Simulation summary

When a 2D slab of BiSb3Se6 is calculated with HSE06@PBE, the electron affinity is 4.83 eV.
When orthorhombic WP2 (Cmc21) (+2.4% (001) biaxial strain) is calculated with PET-MAD-S 1.6 (machine-learned potential), the E_strain is 19.03 meV atom⁻¹ and the average in-plane stress (tensile positive) is 8.454 GPa.
We ran r2SCAN on Ta2NbN3 (Imm2) (Imm2 order with 42% unlike pairs) and found that its N(E) within ~0.4 eV of E_F is 0.058 states/eV per atom.
We ran PBEsol on δ3-MoN (uniaxial strain ∥ [0001]: +1.2%) and found that its N(E) within ~0.4 eV of E_F is 0.416 states/eV per atom, its E_strain is 2.647 meV atom⁻¹ and its tension-positive uniaxial stress is 7.654 GPa.
When rhombohedral LaBiFe2O6 (R3) (+2% (0001) biaxial strain) is calculated with PBE, the highest spin moment of any atom is 3.719 μB, the E_strain is 8.641 meV atom⁻¹ and the average in-plane stress (tensile positive) is 5.642 GPa.
We ran PBE on hexagonal LaPbGe (P-6m2) and found that its E_form is -0.43 eV/atom.
When tetragonal Cd3SeTe2 (I-4m2) (at 3 gigapascals) is calculated with PBEsol, the calculated smallest direct gap is 0.615 eV.
We ran PBEsol on orthorhombic HfTi3O8 (Pmmm) (uniaxial strain ∥ [010]: -0.8%) and found that its E_strain is 0.987 meV atom⁻¹ and its tension-positive uniaxial stress is -3.203 GPa.
We ran r2SCAN on LaRh2As2 (P4/nmm) (-0.75% biaxial strain in the (001) plane) and found that its strain along the (001) plane normal is 0.839 %.
When MgCd2ZnSe4 (Pm) is calculated with MACE-MPA-0 (machine-learned potential), the softest optical mode frequency at q = 0 (negative if unstable) is 32.05 cm-1.
We ran LDA on a 2D slab of SnSe (biaxially strained in plane by +2.25%) and found that its ionisation energy is 4.92 eV.
When I-AuBr (+1% (110) biaxial strain) is calculated with PBE+D3(BJ), the atomic volume is 28.1 Å³/atom. Experimentally, unstrained AuBr (I41/amd) has a volume of 27.85 Å³/atom (diffraction).
We ran PBE on cubic Ti3Fe3C (Fd-3m) and found that its E_form is -0.42 eV/atom.
We ran MEAM (force field) on rhombohedral CoMn (R-3m) (+3.6% shear deformation between [11-20] and [0001]) and found that its E_strain is 2.454 meV atom⁻¹ and its shear stress is 1.893 GPa.
When SnSSe (P2/m) (+2% uniaxial strain along [001]) is calculated with PBE+D3(BJ) (remark: doubtful), the orientationally averaged electronic relative permittivity ε_r,∞ is 10.50 and the long-wavelength index of refraction (isotropic average) is 3.240.
We ran AM05 on orthorhombic Nb2TiVO8 (Pmmm) and found that its net spin moment is 0.15 μB per atom.